| formula | symmetry | functional | remark | ΔE<sub>f</sub> [eV/atom] | expt. |
|---|---|---|---|---|---|
| BaCa<sub>2</sub>PbSe | P4/mmm, no. 123 | DFT (PBE) | - | -0.90 | - |
| copper monoselenide | F-43m, no. 216 | r2SCAN+D4 | doubtful: it includes the strain energy of another functional's geometry | -0.17 | CuSe (P63/mmc): formation enthalpy = -39.6 kJ/mol (at 298 K, by calorimetry) |
| wurtzite Si<sub>0.5</sub>Ge<sub>0.5</sub> | - | DFT (PBE) | - | 0.05 | - |
| BeF2 | P6222 | PET-MAD-S 1.6 (machine-learned potential) | - | -3.52 | BeF2 (phase not stated): formation enthalpy = -1026.8 kJ/mol (298 K) |
| FeTaSe<sub>4</sub> | Cmmm, no. 65 | vdW-DF | not the ground state; doubtful: it includes the strain energy of another functional's geometry | -0.28 | - |
| MnPtAs | P42/mmc | revTPSS | doubtful: it includes the strain energy of another functional's geometry | -0.11 | - |
| W3MoGeSi7 | I4mm | SevenNet-0 (machine-learned potential) | - | -0.39 | - |
| vanadium monosulfide | Cmcm, no. 63 | DFT (PBEsol) | - | -1.04 | VS (phase not stated): formation enthalpy = -188 kJ/mol (298 K) |
| Y<sub>2</sub>ScAlO<sub>6</sub> | R-3, no. 148 | SevenNet-l3i5 (machine-learned potential) | - | -3.36 | - |
| Y<sub>3</sub>Si<sub>2</sub>Cl | P-3m1, no. 164 | DFT (PBE) | doubtful: it includes the strain energy of another functional's geometry | -1.03 | - |
| Ag<sub>2</sub>HgSnSe<sub>4</sub> | I-42m, no. 121 | TPSS | doubtful: it includes the strain energy of another functional's geometry | -0.18 | - |
| Mo<sub>3</sub>Mn<sub>3</sub>Sn<sub>2</sub> | Pm, no. 6 | r2SCAN meta-GGA | doubtful: it includes the strain energy of another functional's geometry | 0.40 | - |
| ordered Ni<sub>2</sub>Sn<sub>0.5</sub>Ge<sub>0.5</sub>O<sub>4</sub> | F-43m, no. 216 | PBE+U | - | -1.62 | - |
| TaMo<sub>3</sub>N<sub>2</sub> | C2/m, no. 12 | DFT-LDA | - | -0.73 | - |
| Ni3Au3Sn2 | Amm2 | vdW-DF-cx | - | 0.07 | - |
| ordered Zr<sub>0.6</sub>Ti<sub>0.4</sub>N | C2/m, no. 12 | r2SCAN+rVV10 | doubtful: it includes the strain energy of another functional's geometry | -2.01 | - |
| CsPbI<sub>2</sub>Br perovskite | P4/mmm, no. 123 | MACE-MPA-0 (machine-learned potential) | - | -1.26 | - |
| AgGeN | P6<sub>3</sub>mc, no. 186 | DFT (PBE) | - | 0.31 | - |
| V<sub>2</sub>WC<sub>3</sub> | I4/mmm, no. 139 | AM05 | doubtful: it includes the strain energy of another functional's geometry | -0.26 | - |
| YGaTe<sub>2</sub>H<sub>2</sub> | Pmm2, no. 25 | DFT (PBE) | doubtful: it includes the strain energy of another functional's geometry | -0.36 | - |
| Sn5ZnSSe5 | Pm | PET-OMat-S (machine-learned potential) | - | -0.44 | - |
| MoReS<sub>2</sub>Se<sub>2</sub> | P-6m2, no. 187 | optB88-vdW | - | -0.58 | - |
| AlPN<sub>2</sub> | Pmma, no. 51 | r2SCAN meta-GGA | doubtful: it includes the strain energy of another functional's geometry | -0.21 | - |
| SrPb<sub>2</sub>Si<sub>2</sub> | P-3m1, no. 164 | MACE-MPA-0 (machine-learned potential) | - | 0.06 | - |